AgPd₂H₂ in #164 by r2SCAN -> atomic volume 10.9 Å^3/atom
Na₅PS₄Cl₂ in #38 by r²SCAN+rVV10 -> density 2.04 g/cm^3, energy above the convex hull of competing phases 51 meV/atom, E_coh per atom 3.38 eV per atom
AlZnAsTe in #160 by r2SCAN -> total magnetic moment per atom 0.00 Bohr magnetons per atom
K₃Si₃B₂O₁₀Br in #5 by r2SCAN -> atomic volume 14.2 Å^3/atom
lead iodide (PbI₂) in #11 by r²SCAN+rVV10 (remark: without LO-TO splitting) -> highest phonon wavenumber at q = 0 (without LO–TO splitting) 106 cm^-1 [expt.: PbI2 (P-3m1): highest zone-centre phonon 93.97 cm⁻¹ (film, Raman spectroscopy)]
NbCsN₂ in #227 by HSE06 -> computed minimum direct band gap 2.61 eV, density 4.84 g/cm^3, energy above the convex hull of competing phases -168 meV/atom
Pt₂Tc in #139 by r2SCAN -> atomic volume 14.8 Å^3/atom
CsYZnTe3 in Cmcm by r2SCAN -> total magnetic moment per atom 0.00 Bohr magnetons per atom
Li4SeBr2 in R3m by r²SCAN+D4 -> atomic volume 21.4 Å^3/atom
Pd2CuH2 in I4/mmm by r2SCAN -> atomic volume 9.4 Å^3/atom
BiB₃S₆ in #14 by r²SCAN+rVV10 -> static dielectric constant κ 8.3
RhSbTe in P213, gap: own, wavelength: 589, thickness: 500 by r²SCAN with independent particles and r²SCAN's gap, where absorption reaches 1 per μm (remark: by direct transitions alone, 0.26 eV above the indirect gap) -> photon energy at α = 1 × 10⁴ cm⁻¹ 0.79 eV
sulfur trioxide (SO₃) in #14 by r²SCAN+D4 -> computed minimum direct band gap 6.27 eV
Dy₂PbSi₂S₈ in #15 by r2SCAN -> formation energy per atom -1.40 eV per atom
Ga₂MgBr₈ in #164 by r²SCAN+rVV10 -> formation energy per atom -1.11 eV per atom
Pb₇Li₉ in #123 by r2SCAN -> formation energy per atom -0.32 eV per atom
RaSr in Pm-3m by r2SCAN -> density 4.03 g/cm^3, energy above the convex hull of competing phases 45 meV/atom, E_coh per atom 1.58 eV per atom, density of states at the Fermi energy 1.31 per eV per atom
ZrInNaBr₆ in #146, gap: HSE06, wavelength: 589, thickness: 500 by r²SCAN with independent particles and HSE06's gap, where absorption reaches 1 per μm (remark: by direct transitions alone, 0.11 eV above the indirect gap) -> photon energy at α = 1 × 10⁴ cm⁻¹ 2.85 eV
PbIrNb in #216 by PET-OMAD, quasi-harmonic to first order (on a structure that the potential relaxed and DFT didn't) -> mean linear thermal expansivity at 300 K calculated with a machine-learned force field (MLFF) 7.4 ppm/°C, mean αL (ML potential, 300–1000 K) 7.6 ppm/°C, mean Grüneisen constant at 300 K using a machine-learned force field 1.89, axial thermal expansivity along a at T = 300 K using a machine-learned force field 7.4 ppm/°C, coefficient of thermal expansion in the b direction at 300 K calculated with a machine learning interatomic potential 7.4 ppm/°C, αc (300 K, MLIP) 7.4 ppm/°C
beta-SrCN2 in R-3m by r²SCAN+rVV10 -> average electron effective mass 0.58 m₀
BiBaKTe in #11 by r²SCAN+rVV10 -> formation energy per atom -1.16 eV per atom
AlInAg₂Te₄ in #82 by r²SCAN+rVV10 -> largest principal effective mass of holes 0.67 m₀, separation ΔE between the top valence band and the next lower band at the hole band edge 0.11 eV, smallest vertical gap to the next band up among states near the conduction band edge 1.16 eV, minimum splitting between the top two valence bands near the VBM 0.04 eV, absolute CBM offset between spin channels 0.00 eV, splitting between the spin-up and spin-down valence band maxima 0.00 eV
Na2InGaO4 in I-4 by a calculation of effective masses (r²SCAN on HSE06's structure, without spin-orbit coupling) -> average hole effective mass (r2SCAN) 2.33 m₀, conduction-band density of states effective mass 0.35 m₀, effective electron mass mn* in the direction of lowest mass 0.33 m₀, electron effective mass in the heaviest direction 0.38 m₀, splitting between the lowest and next conduction bands at the conduction band minimum 4.68 eV, m*_DOS,h 2.29 m₀
Si₂P₆O₃F₂ in #3 by an independent-particle absorption spectrum (r²SCAN+rVV10, shifted to HSE06's gap) -> Δn(589 nm) 0.634, refractive index n (λ = 589 nm) 2.20, computed optical absorption edge minus bandgap 0.00 eV
BiCaNa in #62 by r2SCAN -> density 4.92 g/cm^3, energy above the convex hull of competing phases -29 meV/atom, E_coh per atom 2.66 eV per atom
Al₃Au₂IrHf₃ in #189 by r2SCAN -> total magnetic moment per atom 0.00 Bohr magnetons per atom
Sr4Al6O13 in I-43m by HSE06 -> computed Eg 4.93 eV
SnCuHoCl₆ in #146 by PBEsol (remark: without LO-TO splitting) -> highest phonon wavenumber at q = 0 (without LO–TO splitting) 289 cm^-1
WNa₂S₄ in #121 by r2SCAN -> density 3.14 g/cm^3, energy above the convex hull of competing phases 25 meV/atom, E_coh per atom 4.10 eV per atom
Al₅Mo₂Li in #123 by r2SCAN -> dω/dP of the highest-frequency Γ-point mode 4.59 cm⁻¹ per GPa, Grüneisen parameter γ of the highest Γ-point mode 1.21, pressure slope dν/dP of the highest-wavenumber Raman band 4.39 cm⁻¹ per GPa, γ_min for Γ-point modes with ω > 50 cm⁻¹ 1.20, bulk modulus from hydrostatic compression 137 GPa
LiCa2NF2 in Immm by r2SCAN -> formation energy per atom -2.52 eV per atom
GaRh₃Ce₂ in #166 by r2SCAN -> formation energy per atom -0.88 eV per atom